First-principles data

Task: estimate the HSE06 result for GaZnPu in Imma, no. 74.
Answer: computed E_gap 0.00 eV

Task: estimate the r2SCAN+SOC result for the (110) surface of ZrTiPdIn in P4mm (10.6 Å film).
Answer: computed E_gap 0.00 eV

Task: estimate the HSE06 result for the (100) surface of Sr2Pd in I4/mcm (7.4 Å film).
Answer: computed E_gap 0.00 eV

Q: What does HSE06 give for InAuLu in P6̄2m, no. 189?
A: The computed E_gap is 0.00 eV.

Q: What does HSE06 give for a slab cut parallel to the (101̄1) plane of strontium monoxide (around 15 angstroms thick, outermost oxygen swapped out for selenium)?
A: The computed E_gap is 1.73 eV.

Q: What does HSE06 give for Al₃ZnPt₄ in I4/mmm, no. 139?
A: The computed E_gap is 0.00 eV.

Task: estimate the HSE06 result for Sn₂PdMg₂ in I4₁/amd, no. 141.
Answer: computed E_gap 0.00 eV

Q: What does HSE06 give for the (110) surface plane of Ni₅Pt₂Mn₃ in Pmmm, no. 47 (thickness t = 6.3 Å)?
A: The computed E_gap is 0.00 eV.

Q: What does HSE06+D3 give for YLiI₂Br₂ in P2/m, no. 10?
A: The computed E_gap is 3.42 eV.

Task: estimate the HSE12s result for the (010) surface plane of SnCuSbSe₃ in P2₁/m, no. 11 (thickness t = 8.0 Å).
Answer: computed E_gap 0.92 eV

Q: What does SCAN give for B₃AlNAsP₂ in Pm, no. 6?
A: The computed E_gap is 0.36 eV.

Task: estimate the HSE06 result for a (100) film of Na2Tl3Br5 (about 13 Å thick (on the ordered crystal's own axes), with Cs for the outermost Tl).
Answer: computed E_gap 3.93 eV

Q: What does HSEsol give for the (11-20) surface of Rh2NiAl4 in R-3m (10.3 Å film)?
A: The computed E_gap is 0.00 eV.

Q: What does HSE06+D3 give for Sb₅As₃Se₁₂ in Pm, no. 6?
A: The computed E_gap is 1.09 eV.

Task: estimate the PBEsol+D3(BJ) result for Cd₂Na₂RbCsO₄ in C2, no. 5.
Answer: computed E_gap 1.32 eV

Q: What does optB88-vdW give for the (0001) surface plane of Pb₃Ba in R3̄m, no. 166 (thickness t = 22.6 Å)?
A: The computed E_gap is 0.00 eV.
Measurements on bulk Pb3Ba (R-3m) find a band gap of 0 eV (a metal, no gap).

Task: estimate the PBEsol result for Au₃Y₂La₃ in Immm, no. 71.
Answer: computed E_gap 0.00 eV

Q: What does HSE06+D3 give for Re₂SeTe₃ in P1̄, no. 2?
A: The computed E_gap is 0.91 eV.

Q: What does r²SCAN give for the (101̄0) surface plane of hafnium(III) nitride in P6₃/mmc, no. 194 (thickness t = 10.8 Å)?
A: The computed E_gap is 0.00 eV.
In the lab, bulk HfN (Fm-3m) shows a band gap of 0 eV (a metal, no gap).

Q: What does HSEsol give for Sn₂In₂AuSb in R3̄m, no. 166?
A: The computed E_gap is 0.00 eV.

Task: estimate the BEEF-vdW result for Ga₄Zn₃Mg₂ in Fmmm, no. 69.
Answer: computed E_gap 0.00 eV

Task: estimate the OFR2 result for the (100) surface plane of NiLa₃ in Pnma, no. 62 (thickness t = 10.5 Å).
Answer: computed E_gap 0.00 eV

Task: estimate the r²SCAN result for IrRh5Sn8 in P-1.
Answer: computed E_gap 0.00 eV

Q: What does HISS give for Ga₄AlBN₄BiSb in Cm, no. 8?
A: The computed E_gap is 0.00 eV.